Calculated properties

Within HSE12, the (001) surface of Rb2Te5 in C2/m (15.3 Å film) is found to have a calculated smallest direct gap of 1.118 eV.

Measurements on MgZn2O3 (alloy, P63mc) find a band gap of 3.99 eV (film, optical transmission). Within DFT-HSE06, the (10-10) face of trigonal MgZn₂O₃ in P-3m1 (film thickness 10.4 Å) is found to have a calculated smallest direct gap of 1.349 eV.

The (1 1 0) face of orthorhombic TlPS₃ in Immm (film thickness 20.5 Å) was studied in DFT-HSE06, where its calculated smallest direct gap equals 2.911 eV.

Experiment gives bulk In0.75Ga0.25As (alloy, F-43m) a band gap of 0.57 eV (13 K, photoluminescence). Within HISS+SOC, the (11-20) face of trigonal ordered In₀.₇₅Ga₀.₂₅As in P3m1 (film thickness 6.3 Å) is found to have a calculated smallest direct gap of 1.765 eV.

Within HISS, orthorhombic Ba₂SnBi₂ in Cmc2₁ is found to have a calculated smallest direct gap of 0.681 eV.

Within DFT-r2SCAN, the (1 0 0) face of tetragonal Ca₄GeS₅ in I4 (film thickness 4.4 Å) is found to have a calculated smallest direct gap of 1.350 eV.

The (0 1 0) face of monoclinic In₃BiSe in P2₁/m (film thickness 8.9 Å) was studied in DFT-PBEsol, where its calculated smallest direct gap equals 0.278 eV.

Within HISS, orthorhombic Cd₃Zn₂S₂Te₃ in Imm2 is found to have a calculated smallest direct gap of 1.863 eV and a directionally averaged hole effective mass (harmonic mean) of 0.348 m_0.